r2SCAN+U run on Cu2Ta4O11 (C2/c), temperature: 300 finished: lattice thermal conductivity along c at 300 K by the Boltzmann equation in r2SCAN+U = 2.63 W/(m K)
r2SCAN+U run on B-vanadium(V) oxide, temperature: 300 finished: lattice thermal conductivity along c at 300 K by the Boltzmann equation in r2SCAN+U = 5.99 W/(m K) [measured: V2O5 (Pmmn): thermal conductivity = 4.4 W/(m K) (298 K)]
r2SCAN+U run on TiW3O8 (P3m1), temperature: 300, grain: 50 finished: lattice thermal conductivity along c at 300 K by the Boltzmann equation in r2SCAN+U = 10.27 W/(m K), share of the lattice thermal conductivity in r2SCAN+U at 300 K that is left in grains of 50 nm = 36 %
r2SCAN+U run on CsHf2V3O12 (R-3c), temperature: 300 finished: lattice thermal conductivity along c at 300 K by the Boltzmann equation in r2SCAN+U = 1.02 W/(m K)
r2SCAN+U run on LiCo4AlO8 (F-43m), temperature: 300 finished: lattice thermal conductivity along c at 300 K by the Boltzmann equation in r2SCAN+U = 76.32 W/(m K)
r2SCAN+U run on Cu3CoRh2O6 (C2/m), temperature: 300 finished: lattice thermal conductivity along c at 300 K by the Boltzmann equation in r2SCAN+U = 54.25 W/(m K)
r2SCAN+U run on SrCu2O2 (I41/amd), temperature: 300 finished: lattice thermal conductivity along c at 300 K by the Boltzmann equation in r2SCAN+U = 3.02 W/(m K)
r2SCAN+U+rVV10 run on CoAl(BO3)2 (R-3), temperature: 300 finished: lattice thermal conductivity along c at 300 K by the Boltzmann equation in r2SCAN+U = 43.88 W/(m K)
r2SCAN+U run on Lu3BiMo2O12 (P2/c), temperature: 300 finished: lattice thermal conductivity along c at 300 K by the Boltzmann equation in r2SCAN+U = 2.87 W/(m K)
r2SCAN+U run on RaNiO3 (P63/mmc), temperature: 300 finished: lattice thermal conductivity along c at 300 K by the Boltzmann equation in r2SCAN+U = 57.17 W/(m K)
r2SCAN+U run on CsCuO (Cmcm), temperature: 300 finished: lattice thermal conductivity along c at 300 K by the Boltzmann equation in r2SCAN+U = 2.19 W/(m K)
r2SCAN+U run on delafossite CuRhO2 (R-3m), temperature: 300 finished: lattice thermal conductivity along c at 300 K by the Boltzmann equation in r2SCAN+U = 64.94 W/(m K)
r2SCAN+U run on Cu2Be5SiO8 (P2/m), temperature: 300, grain: 20 finished: lattice thermal conductivity along c at 300 K by the Boltzmann equation in r2SCAN+U = 10.97 W/(m K)
r2SCAN+U run on AgCuRh2O4 (P-6m2), temperature: 300 finished: lattice thermal conductivity along c at 300 K by the Boltzmann equation in r2SCAN+U = 36.57 W/(m K)
r2SCAN+U run on MoO3 (P21), temperature: 300 finished: lattice thermal conductivity along c at 300 K by the Boltzmann equation in r2SCAN+U = 3.20 W/(m K)
r2SCAN+U run on TiNb3O6 (R-3), temperature: 300, grain: 50 finished: lattice thermal conductivity along c at 300 K by the Boltzmann equation in r2SCAN+U = 14.17 W/(m K), share of the lattice thermal conductivity in r2SCAN+U at 300 K that is left in grains of 50 nm = 36 %
r2SCAN+U run on Hf2V2O9 (Cmce), temperature: 300 finished: lattice thermal conductivity along c at 300 K by the Boltzmann equation in r2SCAN+U = 2.78 W/(m K)
r2SCAN+U run on layered LCO (R-3m), temperature: 300 finished: lattice thermal conductivity along c at 300 K by the Boltzmann equation in r2SCAN+U = 8.42 W/(m K) [measured: thermal conductivity = 4 W/(m K) (polycrystal, 280 K, steady-state)]
r2SCAN+U run on LiAgCo2O4 (P63/mmc), temperature: 300 finished: lattice thermal conductivity along c at 300 K by the Boltzmann equation in r2SCAN+U = 8.95 W/(m K)
r2SCAN+U run on Sr2WO5 (P212121), temperature: 300 finished: lattice thermal conductivity along c at 300 K by the Boltzmann equation in r2SCAN+U = 1.48 W/(m K)
r2SCAN+U run on potassium cuprate(III) (KCuO2) (Cmcm), temperature: 300 finished: lattice thermal conductivity along c at 300 K by the Boltzmann equation in r2SCAN+U = 13.34 W/(m K)
r2SCAN+U run on CsTi2V3O12 (R-3c), temperature: 300 finished: lattice thermal conductivity along c at 300 K by the Boltzmann equation in r2SCAN+U = 1.81 W/(m K)
r2SCAN+U run on Tl4TiSnO6 (Pmn21), temperature: 300 finished: lattice thermal conductivity along c at 300 K by the Boltzmann equation in r2SCAN+U = 0.72 W/(m K)
r2SCAN+U run on CuSiBO4 (I-4), temperature: 300 finished: lattice thermal conductivity along c at 300 K by the Boltzmann equation in r2SCAN+U = 8.22 W/(m K)
r2SCAN+U run on sodium cuprate(III) (NaCuO2) (Cmcm), temperature: 300 finished: lattice thermal conductivity along c at 300 K by the Boltzmann equation in r2SCAN+U = 6.67 W/(m K)
r2SCAN+U run on 2H-cuprous aluminate (P63/mmc), temperature: 300, grain: 20 finished: lattice thermal conductivity along c at 300 K by the Boltzmann equation in r2SCAN+U = 79.43 W/(m K) [measured: CuAlO2 (delafossite, R-3m): thermal conductivity = 3.5 W/(m K) (298 K, bulk material)]
r2SCAN+U run on spinel magnesium cobaltite, temperature: 300 finished: lattice thermal conductivity along c at 300 K by the Boltzmann equation in r2SCAN+U = 68.57 W/(m K), rise in the lattice thermal conductivity in r2SCAN+U at 300 K with one isotope of each element = 1.3 %
r2SCAN+U run on CuAuO2 (P21/c), temperature: 300 finished: lattice thermal conductivity along c at 300 K by the Boltzmann equation in r2SCAN+U = 14.74 W/(m K)
r2SCAN+U run on BaCu2O4 (Cmmm), temperature: 300 finished: lattice thermal conductivity along c at 300 K by the Boltzmann equation in r2SCAN+U = 5.83 W/(m K)
r2SCAN+U run on NaCuO (I4/mmm), temperature: 300 finished: lattice thermal conductivity along c at 300 K by the Boltzmann equation in r2SCAN+U = 5.38 W/(m K)
r2SCAN+U run on AlWO4 (C2/m), temperature: 300 finished: lattice thermal conductivity along c at 300 K by the Boltzmann equation in r2SCAN+U = 27.50 W/(m K)
r2SCAN+U run on caesium tetramolybdate (Cs2Mo4O13) (R3), temperature: 300 finished: lattice thermal conductivity along c at 300 K by the Boltzmann equation in r2SCAN+U = 0.53 W/(m K)